DFT results

crystal  space group  case  method  remark  result  experiment
Ti2ZrNi4Sb4  No. 121  -  DFT-PBEsol  -  electron effective mass 1.36 m_0  -
Na2HfWO6  R-3  -  DFT (LDA)  -  atomic volume 12 Å³/atom  -
RuIr5  No. 65  -  DFT-r2SCAN  -  lattice parameter a 3.832 angstrom; unit-cell edge length b 11.50 angstrom; lattice parameter c 3.833 angstrom; crystal density 20.88 g/cm³; ⟨d_NN⟩ 2.696 angstrom; shortest center-to-vertex distance in the Ru coordination polyhedron 2.691 angstrom  -
ScSn  No. 63  -  DFT-r2SCAN  -  wavenumber of the lowest-lying optical phonon at the Brillouin zone centre (negative if imaginary) 71.97 1/cm; total EPC strength λ 0.308; electron mean free path at 300 K 7.598 nm  -
K2Na2SeTe  No. 99  -  DFT-r2SCAN  -  E_form -1.2 eV per atom  -
cubic MgO2  -  -3% biaxial strain in the (001) plane  DFT-HSE06  without LO-TO splitting  top zone-centre optical mode 1004 1/cm  -
In2Al3Sb5  I-4m2  -  revPBE0  -  theoretical minimum direct band gap 1.958 eV  -
Ag2ZnGeTe4  No. 82  +1.2% shear strain between [100] and [001]  DFT-PBEsol  -  total energy per atom referenced to zero strain 0.310 meV per atom; τ_shear 0.280 GPa  -
K2PtO2  Cmc21  -  DFT-HSE06  -  theoretical band gap E_g 3.5 eV  -
BaNbP2O8  No. 12  -  DFT-PBEsol  -  wavenumber of the lowest-lying optical phonon at the Brillouin zone centre (negative if imaginary) 49.14 1/cm  -
AgCu2Sn2  No. 187  -  r2SCAN+rVV10  -  E_form 0.3 eV per atom  -
LaScAl2  No. 225  -  DFT-HSE06  -  electronic DOS in a window of about ±0.2 eV centered on the Fermi energy 0.320 states/eV per atom; Fermi velocity averaged over the Fermi surface 5.527 10⁵ m/s  -
HfW  No. 129  -  DFT-r2SCAN  -  ab-plane ρ × λ 6.219 10⁻¹⁶ Ω m²; (ρλ)_c 14.17 10⁻¹⁶ Ω m²  -
ScInN2  No. 129  -  PBEsol on HSE06 bands + spin-orbit coupling  doubtful  electron mobility (directional average, 300 K) 230.2 cm²/(V s); basal-plane electron mobility at 300 K 345.4 cm²/(V s); electron mobility along the c axis at 300 K 0.001 cm²/(V s); mean μ_e in the strained plane at 300 K 345.4 cm²/(V s); p-type carrier mobility at 300 K (orientational average) 106.3 cm²/(V s); hole mobility in the ab plane at 300 K 158.0 cm²/(V s)  -
NaGaGeS4  No. 82  -  DFT (LDA)  -  hole effective mass m_h* harmonically averaged over directions 0.886 m_0  -
Te4Sb3AsI4  No. 8  -  DFT (LDA)  without LO-TO splitting  top zone-centre optical mode 191 1/cm  -
HfAuAl  No. 216  +0.5% biaxial strain in the (001) plane  SCAN  -  total energy per atom referenced to zero strain 0.677 meV per atom; average of the two in-plane principal stresses (tension taken as positive) 1.103 GPa  -
MgCd2Zn2O5  No. 160  +2% biaxial strain in the (10-10) plane  DFT-r2SCAN  -  wavenumber of the lowest-lying optical phonon at the Brillouin zone centre (negative if imaginary) 33.91 1/cm  -
Hf4RhAu  No. 123  -  DFT-r2SCAN  -  ρ(300 K) 24 μΩ-cm  -
In3AlAs2Bi2  No. 156  -  DFT-PBEsol  -  elastic modulus C44 14.55 GPa; ν_H 0.332; v_L (polycrystal) 3.284 km/s; speed of sound (shear waves, polycrystal) 1.647 km/s; Debye temperature (elastic) 174.6 K  -
AlVO4  P2/c  -  PET-OMat-S (machine-learned potential)  -  wavenumber of the lowest-lying optical phonon at the Brillouin zone centre (negative if imaginary) 157.8 1/cm  -
PtSb2  No. 225  -  MACE-MPA-0 (machine-learned potential)  without LO-TO splitting  top zone-centre optical mode 118 1/cm  PtSb2 (Pa-3): highest zone-centre phonon = 202 cm⁻¹ (single crystal, 295 K, far-infrared reflectivity)
hexagonal MoTe2  -  +2.25% uniaxial strain along [1-100]  DFT-HSE06  -  theoretical band gap E_g 1.1 eV  unstrained MoTe2 (2H, P63/mmc): band gap = 1.0 eV
Si5C  No. 8  -  DFT-HSE06  -  atomic volume 17 Å³/atom  -
GdGaO3  R-3c  -  DFT-PBEsol  doubtful  hole effective mass m_h* harmonically averaged over directions 1.830 m_0  -
Cd4Zn3S6Se  R3m  at 1 GPa  MACE-MPA-0 (machine-learned potential)  without LO-TO splitting  top zone-centre optical mode 316 1/cm  -
BaGa5  No. 191  -  PET-OMat-S (machine-learned potential)  -  E_form -0.3 eV per atom  -
CuO  No. 131  -2.4% uniaxial strain along [100], other dimensions held  DFT-r2SCAN  without LO-TO splitting  top zone-centre optical mode 546 1/cm  unstrained CuO (monoclinic tenorite, C2/c): highest zone-centre phonon = 633.5 cm⁻¹ (powder, in situ Raman)
ScZrLiZn  No. 99  -  DFT-HSE06  doubtful: it includes the strain energy of another functional's geometry  E_form 0.0 eV per atom  -
Cd6S5Se  No. 157  -  SevenNet-0 (machine-learned potential)  -  E_form -0.6 eV per atom  -
AuAlTe2  I-42d  -  SOGGA  -  E_form -0.2 eV per atom  -
Ta4Nb4MnFe  Cmmm  +2.4% uniaxial strain along [010]  DFT-r2SCAN  without LO-TO splitting  top zone-centre optical mode 262 1/cm  -